compound & symmetry & system & method & remark & volume per atom [Å³/atom] & measured \\
\hline
Nb2CoInS2 & Pm & - & DFT (PBEsol) & - & 16 & - \\
Al$_3$PN$_2$ & Cmc2$_1$ & uniaxial strain ε = -3% along [001] & DFT (PBE) & - & 13 & - \\
rock-salt VN & Fm-3m & - & SCAN & - & 9 & volume 8.77 Å³/atom (diffraction) \\
face-centered cubic titanium & - & - & DFT-LDA & - & 16 & Ti (P63/mmc): volume 17.66 Å³/atom (diffraction) \\
PtNi3 & P2/m & at 4 GPa & MEAM (force field) & doubtful: it relaxed to a cell whose proportions differ from the given one's by over 8% & 12 & - \\
InCdTeSe & P4/mmm & - & PBE+D4 & - & 26 & - \\
SnC$_7$ & P$\bar{4}$3m & - & LAK & - & 8 & - \\
CrCl$_2$ (chromium dichloride) & Pnn2 & - & optB88-vdW & - & 22 & CrCl2 (Pnnm): volume 23.00 Å³/atom (diffraction) \\
SnCdNa$_2$Se$_4$ & C2/m & - & DFT (PBEsol) & - & 24 & - \\
Hg$_3$Ca$_2$Ge & R$\bar{3}$m & uniaxial strain ε = +1% along [11$\bar{2}$0] & DFT (PBE) & - & 25 & - \\
Y$_2$HfTiO$_7$ & Cm, monoclinic & (010) in-plane biaxial strain of -2% & DFT (PBE) & - & 16 & - \\
Nb3TaC3Si & P3m1 & - & MACE-MPA-0 (machine-learned potential) & - & 13 & - \\
Pt6GeSi2 & P31m & - & DFT (PBEsol) & doubtful: the cell's symmetry or starting geometry may have kept it from a lower structure & 15 & - \\
Sr2ZrRuO6 & I4/m & - & MACE-MPA-0 (machine-learned potential) & - & 13 & - \\
LaTaSe4 & Cmc21 & at 0.5 GPa & r2SCAN meta-GGA & - & 26 & - \\
Cd$_4$MgS$_4$Se & I$\bar{4}$m2 & - & DFT-LDA & - & 24 & - \\
Cd$_5$S$_3$SeTe & Imm2 & under 6 GPa & Stillinger-Weber (force field) & - & 25 & - \\
Ga2Al3NAs4 & I-4m2 & - & DFT (PBEsol) & - & 20 & - \\
alpha-antimony tritelluride & - & - & PET-OMAD-S+D3(BJ) (machine-learned potential) & - & 30 & volume 31.97 Å³/atom (302 K, diffraction) \\
Al$_2$Y$_3$ & P4$_2$/mnm & uniaxial strain ε = -1.2% along [001] & SevenNet-l3i5 (machine-learned potential) & - & 26 & - \\
Al3P2As & P3m1 & -0.5% uniaxial strain along [0001] & GFN1-xTB (tight binding) & - & 21 & - \\
CsCl-type RuHf & - & - & MACE-MPA-0 (machine-learned potential) & - & 17 & volume 16.77 Å³/atom (diffraction) \\
Nb$_2$HfPb$_3$O$_9$ & Cmmm & - & DFT (PBEsol) & - & 13 & - \\
Cs2AgSbCl6 double perovskite & Fm-3m & +1.5% biaxial strain in the (001) plane & DFT (PBEsol) & - & 30 & unstrained Cs2AgSbCl6 (Fm-3m): volume 30.32 Å³/atom (213 K, diffraction) \\
Lu$_2$YLaO$_6$ & P4/mmm & - & RPBE & - & 15 & - \\
PdBi & P6$_3$/mmc & uniaxial strain ε = +1.6% along [1$\bar{1}$00] & CHGNet 0.3.0 (machine-learned potential) & - & 23 & unstrained PdBi (P63/mmc): volume 22.04 Å³/atom (diffraction) \\
ordered CdSe$_{0.25}$Te$_{0.75}$ & I$\bar{4}$2m & - & MACE-MPA-0 (machine-learned potential) & - & 35 & - \\
Al$_3$Pd$_5$ & Pbam & (010)-plane biaxial strain: +3% & MEAM (force field) & doubtful: the cell's symmetry or starting geometry may have kept it from a lower structure & 14 & - \\
In2Ga3P5 & R3m & -1.5% biaxial strain in the (0001) plane & PET-OMat-S (machine-learned potential) & - & 23 & - \\
MoSnS4 & Cmmm & at 3 GPa & r2SCAN meta-GGA & - & 21 & - \\
wurtzite aluminium arsenide & P6$_3$mc & - & GFN1-xTB (tight binding) & - & 22 & AlAs (F-43m): volume 22.67 Å³/atom (diffraction) \\
sphalerite-type cadmium(II) telluride & - & - & PBE+D4 & - & 35 & volume 34.01 Å³/atom (diffraction) \\